Calculated properties

| Formula | Space group | Theory | Mean atomic volume [A^3/atom] | measured |
|---|---|---|---|---|
| post-perovskite calcium iridate | - | r2SCAN+rVV10 | 11.2 | volume = 11.34 Å³/atom (diffraction) |
| Ba2Zn3Sn | P6/mmm | r2SCAN | 30.3 | - |
| CuCl4 | P21/c | r2SCAN+rVV10 | 23.1 | - |
| orthorhombic Cs2Na2HfTe4 | C222 | r2SCAN+rVV10 | 42.5 | - |
| tetragonal AgAuF4 (silver tetrafluoroaurate) | P4/mbm | r2SCAN | 14.8 | AgAuF4 (I4/mcm): volume = 15.12 Å³/atom (diffraction) |
| LiLa2NbO6 | P21/c | r2SCAN | 12.9 | - |
| hexagonal PtPb | P63/mmc | r2SCAN | 22.3 | volume = 21.49 Å³/atom (diffraction) |
| hexagonal RaTe (radium telluride) | P63/mmc | r2SCAN+rVV10 | 57.6 | - |
| MgBeGe | P4/nmm | r2SCAN | 15.4 | - |
| tetragonal URhPtGaSi | P4/nmm | r2SCAN | 17.8 | - |
| tetragonal Tl2TeBr6 | P4/mnc | PBE | 36.2 | volume = 33.10 Å³/atom (diffraction) |
| rhombohedral Pa2O4S | R-3m | r2SCAN | 13.7 | - |
| tetragonal La4Pb2I | I-42d | PBE | 34.2 | - |
| rhombohedral PbSnTe2 | R-3m | r2SCAN+rVV10 | 33.0 | - |
| RbBaNbSe4 | P21/m | PBE | 36.4 | - |
| Ag2PdI6 | P-31m | r2SCAN+rVV10 | 33.9 | - |
| hexagonal Zr4W3 | P6/mmm | PBE | 19.9 | - |
| trigonal LuCuSe2 | P3m1 | r2SCAN+rVV10 | 21.9 | - |
| In2CrAsTe3 | R3m | r2SCAN+rVV10 | 29.8 | - |
| hexagonal TiTaBe2B2 | P63/mmc | r2SCAN | 9.8 | - |
| hexagonal LiMn4GaSe6 | P63 | r2SCAN | 24.5 | - |
| monoclinic GdMg3Ir5B | P2/m | r2SCAN | 15.2 | - |
| hexagonal NaCaY2F9 | P63 | r2SCAN0 | 12.3 | - |
| CsScBr3 | P63/mmc | r2SCAN+rVV10 | 31.8 | - |
| KZn3Sb2As | P4/nmm | r2SCAN+rVV10 | 25.0 | - |
| hexagonal MgFeAs | P-62m | r2SCAN | 15.8 | - |
| BaMgCo4O7 | Imm2 | r2SCAN+U | 12.5 | - |
| monoclinic ScCrF5 | P21/m | r2SCAN+U+rVV10 | 14.6 | - |
| YbCrTeO6 | P-421m | r2SCAN+U | 11.8 | - |
| orthorhombic Ag2MgFe2S5 | Cmc21 | r2SCAN | 21.2 | - |
| monoclinic BaPbBr4 | P2/c | r2SCAN+rVV10 | 36.3 | - |
| LiFe3CoSi5 | Cm | r2SCAN | 10.3 | - |